Simulation summary

When TaNbSe5 (Pmn21) is calculated with DFT-PBE, the V/N is 37.1 Å3/atom.
We ran DFT-PBEsol on Zn$_8$Cd$_2$S$_8$TeSe (Pm) (ε_[100] = +0.75%, uniaxial) and found that its V/N is 21.5 Å3/atom.
When ZrHf$_3$O$_8$ (P-42m) is calculated with AM05, the V/N is 10.9 Å3/atom.
We ran MACE-MPA-0 (machine-learned potential) on Zn$_2$CdMgO$_4$ (P4/mmm) and found that its V/N is 11.0 Å3/atom.
When LiPF$_6$ (R-3) ((0001) plane strained biaxially by +3%) is calculated with DFT-PBE, the V/N is 12.4 Å3/atom.
We ran DFT-PBE on Mo$_2$TiN$_3$ (P-6m2) and found that its V/N is 10.0 Å3/atom.
When rhombohedral BiAlO3 (R3c) (-2.25% biaxial strain in the (0001) plane) is calculated with r2SCAN+D4, the V/N is 10.5 Å3/atom.
We ran DFT-r2SCAN on Ge$_5$Se$_2$Te$_3$ (R-3m) (at 2 gigapascals) and found that its V/N is 24.0 Å3/atom.
When Ti$_3$VSi$_4$ (Pmmm) ((001) plane strained biaxially by +1%) is calculated with DFT-r2SCAN, the V/N is 14.1 Å3/atom.
We ran DFT (LDA) on WTaS$_4$ (P-6m2) and found that its V/N is 17.6 Å3/atom.
When AlInSb$_2$ (Pmn2$_1$) is calculated with PET-OMAD-S+D3(BJ) (machine-learned potential), the V/N is 30.6 Å3/atom.
When SrSi$_2$ (P4$_3$32) is calculated with DFT-PBE, the V/N is 23.6 Å3/atom. When it is measured, the volume is 23.04 Å³/atom (diffraction).